Computed values

Compound	Symmetry	Case	Method	Remark	Result	observed
Li2CoMn3O8	R-3m	under uniaxial strain of +3% in the [11-20] direction	MACE-MPA-0 (machine-learned potential)	-	energy relative to the unstrained cell 2.320 meV/atom; uniaxial stress, positive in tension 2.886 GPa	-
AgCrS2	R3m	+2% (0001) biaxial strain	PET-OMat-S (machine-learned potential)	-	energy relative to the unstrained cell 4.949 meV/atom; mean in-plane stress, positive in tension 2.112 GPa	-
Sc4RuZnGa2	R-3m	-1.5% uniaxial strain along [0001]	DFT (PBEsol)	-	volume 17.3 Å³/atom	-
GaB2P3	P3m1	-	MACE-MPA-0 (machine-learned potential)	-	shear modulus (Hill average) 46.22 GPa; Young's modulus (Hill average) 121.6 GPa; elastic constant C11 160.8 GPa; elastic constant C12 62.77 GPa; elastic constant C13 74.41 GPa; elastic constant C33 273.8 GPa	-
KOs2S6	Fd-3m	-	DFT (PBE)	-	density of states within about 0.4 eV of the Fermi level 0.924 states/eV per atom	-
SnC	P63mc	-	DFT (PBEsol)	without LO-TO splitting	highest zone-center phonon 647 cm-1	-
AgIn	C2/m	-1.2% (001) biaxial strain	DFT (r2SCAN)	-	density of states within about 0.2 eV of the Fermi level 0.295 states/eV per atom; mean Fermi velocity 12.80 10⁵ m/s; energy relative to the unstrained cell 2.079 meV/atom; mean in-plane stress, positive in tension -1.394 GPa	-
rock-salt VN	Fm-3m	-	PET-MAD-S 1.6 (machine-learned potential)	-	shear modulus (Hill average) 108.6 GPa; Young's modulus (Hill average) 288.9 GPa; elastic constant C11 546.7 GPa; elastic constant C12 151.2 GPa; elastic constant C44 71.03 GPa; Poisson's ratio (Hill average) 0.330	shear modulus = 159 GPa (isotropic average), Young's modulus = 380 GPa (cubic, 298 K); VN (Fm-3m): C12 = 135 GPa (film, line-focus acoustic microscopy), Poisson's ratio = 0.256 (film, VRH average of measured elastic constants); VN (cubic, Fm-3m): C11 = 537 GPa (epitaxial single-crystal film on MgO(001), 2.6 um thick, SAW velocity directional variation), C44 = 138 GPa (epitaxial single-crystal film on MgO(001), 1.2 um thick, SAW velocity directional variation)
Fe5Co2Pd2Ni	Amm2	under uniaxial strain of +1% in the [100] direction	DFT (PBEsol)	-	magnetic moment 1.86 μB/atom	-
Ni3Ag3Al2	Pmm2	-1% (001) biaxial strain	DFT (PBE)	-	lattice constant a 4.301 Å; lattice constant b 5.467 Å; lattice constant c 4.793 Å; density 8.159 g/cm³; mean distance to the nearest neighbour 2.625 Å; shortest distance from Ni to its first shell of neighbours 2.554 Å	-
Tl2SrPbI6	C2/m	-	DFT (r2SCAN)	-	lattice constant a 15.33 Å; lattice constant b 4.703 Å; lattice constant c 11.95 Å; density 5.648 g/cm³; mean distance to the nearest neighbour 3.296 Å; β of the conventional cell 90.71 °	-
Ga4Al3P3As4	R3m	-	DFT (PBE)	-	volume 22.4 Å³/atom	-